Q: What does PET-OMat-S (machine-learned potential) give for cubic WRh₃ [Pm-3m]?
A: The polycrystalline longitudinal elastic wave velocity vl is 5.766 km/s, the polycrystalline transverse sound velocity is 3.223 km/s and the Debye temperature from elastic constants is 439.3 K.

Q: What does BEEF-vdW give for rhombohedral CdGa₄Bi₄Se [R3m]?
A: The cell volume per atom is 33.9 Å³ per atom.

Q: What does DFT (PBEsol) give for Au2O3 [Fdd2] (remark: doubtful: two programs disagree under PBEsol)?
A: The heat of formation is -0.16 eV/atom.
When Au2O3 (Fdd2) is measured, the formation enthalpy is -13 kJ/mol (powder, differential scanning calorimetry of thermal decomposition).

Q: What does DD-RSH-CAM give for rhombohedral ordered In₁.₅Ga₀.₅O₃ [R3]?
A: The theoretical minimum vertical band gap is 4.218 eV.

Task: estimate the PBE0+SOC result for tetragonal Lu₃ScS₄F₄ [I4mm].
Answer: polycrystalline transverse sound velocity 2.774 km/s and Debye temperature from elastic constants 373.9 K

Q: What does DFT (r2SCAN) give for rhombohedral Sr₂PtAl [R3m] (remark: without LO-TO splitting)?
A: The ω_max(Γ) is 300 1/cm.

Task: estimate the MACE-MPA-0+D3(BJ) (machine-learned potential) result for tetragonal CaPbTi₂O₆ [P4mm].
Answer: heat of formation -2.92 eV/atom

Q: What does DFT (PBEsol) give for cubic CrFe₄Co [F-43m] (remark: doubtful)?
A: The electronic DOS in a window of about ±0.2 eV centered on the Fermi energy is 0.908 states/eV per atom, the spin polarization near the Fermi level is -5.86 %, the VRH shear modulus G is 129.2 GPa, the Hill-averaged Young's modulus is 317.1 GPa, the single-crystal elastic constant C11 is 333.1 GPa and the single-crystal elastic constant C12 is 124.5 GPa.

Task: estimate the DFT (PBEsol) result for MgGa2SnN4 [I-42m].
Answer: frequency of the lowest Γ-point optical mode (negative values denote imaginary frequencies) 169.8 1/cm

Q: What does PET-MAD-S 1.6 (machine-learned potential) give for orthorhombic Si₆C₃Sn₂Ge [Fmm2]?
A: The cell volume per atom is 17.7 Å³ per atom.

Task: estimate the SevenNet-l3i5 (machine-learned potential) result for rhombohedral Y₂Ir₃Ga [R-3m].
Answer: cell volume per atom 18.2 Å³ per atom

Task: estimate the MACE-MPA-0 (machine-learned potential) result for tetragonal YIr₂Sn [I4/mmm].
Answer: frequency of the lowest Γ-point optical mode (negative values denote imaginary frequencies) 97.30 1/cm